## TmO3H3 in P1
optB86b-vdW results
V/N: 9.4 Å³/atom

## CoCaSi in P4/nmm
r²SCAN results
magnetic moment per atom: 0.00 μ_B/atom

## AlCo8 in R-3
r²SCAN results
theoretical density: 8.21 g cm⁻³
formation energy ΔE_cp relative to the most competing phases: 26 meV per atom
cohesion energy: 4.69 eV atom⁻¹
density of states at the Fermi level: 0.81 per eV per atom

## KNaSb2O6 in I-42m
HSE results
calculated direct gap E_g^dir: 1.85 eV

## Os2Cd2O7 in Fd-3m
HSE results
magnetic moment per atom: 0.00 μ_B/atom

## InOHF2 in Cc
r2SCAN+rVV10 results
theoretical density: 5.09 g cm⁻³
formation energy ΔE_cp relative to the most competing phases: -13 meV per atom
cohesion energy: 4.11 eV atom⁻¹

## PtCr3 in Pm-3n
GGA-PBE results
V/N: 13.3 Å³/atom
lab value: volume 13.08 Å³/atom (diffraction)

## IrGd2Ge in Amm2
r²SCAN results
shear modulus: 33 GPa
E: 89 GPa

## Se2S14I2 in C2/m
r2SCAN+D4 results
formation enthalpy: 0.04 eV atom⁻¹

## PbF2 in P2_1/m
HSE results
V/N: 18.5 Å³/atom
lab value: PbF2 (Fm-3m): volume 18.02 Å³/atom (diffraction)

## AgCsF4 in C2/m
HSE results
calculated direct gap E_g^dir: 3.89 eV

## FeMnYO4 in Imma
r²SCAN results
magnetic moment per atom: 0.00 μ_B/atom

## BiSnMgLi5 in R3m
GGA-PBE results
formation enthalpy: -0.44 eV atom⁻¹

## α-SrGeO3
r²SCAN results
theoretical density: 4.33 g cm⁻³
formation energy ΔE_cp relative to the most competing phases: -35 meV per atom
cohesion energy: 5.36 eV atom⁻¹
lab value: SrGeO3 (triclinic, P-1): density 4.47 g/cm³ (direct density measurement)

## Al6Zn2Fe4Gd in Immm
r²SCAN results
magnetic moment per atom: 0.08 μ_B/atom

## Mn2FeCl6 in Pnnm
r2SCAN+U results
V/N: 22.2 Å³/atom

## Fe2RbAs2 in I4/mmm
GGA-PBEsol results
remark: the magnetic order is undecided
site magnetic moment (max.): 0.84 Bohr magnetons
magnetic polarization J: 0.00 T
spin polarization ratio at the Fermi energy (absolute value): 0.0 %
energy advantage of parallel spin alignment over the best alternative arrangement: -1 meV per magnetic atom

## Ni2CrH2 in C2/m, double counting: fixed, kelvin: 600
PBEsol+DMFT at 600 K with a fixed double counting, paramagnetic results
paramagnetic DMFT band gap: 0.0 eV
DMFT mass enhancement: 3.1
linear specific-heat coefficient γ (DMFT, per f.u.): 32.3 mJ/(mol K²)
maximum single-axis long-lived local moment of the paramagnetic phase from DMFT: 2.2 Bohr magnetons
max. local √⟨m_z²⟩ (DMFT): 2.90 Bohr magnetons

## Zn5ClO31N9 in P1
r2SCAN+rVV10 results
bulk modulus: 25 GPa

## MoTiMn2O6 in P1
r2SCAN+U results
site magnetic moment (max.): 4.15 Bohr magnetons
magnetic polarization J: 0.00 T
energy advantage of parallel spin alignment over the best alternative arrangement: -42.3 meV per magnetic atom

## Tl3Lu2 in Fdd2
r²SCAN results
calculated E_gap: 0.00 eV

## CoMoCl5 in Cmcm
r2SCAN+U results
site magnetic moment (max.): 2.57 Bohr magnetons
magnetic polarization J: 0.00 T
energy advantage of parallel spin alignment over the best alternative arrangement: -36 meV per magnetic atom

## YKCs2F6 in Fm-3m
HSE results
calculated direct gap E_g^dir: 8.76 eV

## YbB6 in Pm-3m
r²SCAN results
bulk modulus: 161 GPa
lab value: bulk modulus 166 GPa (200 K, from elastic constants)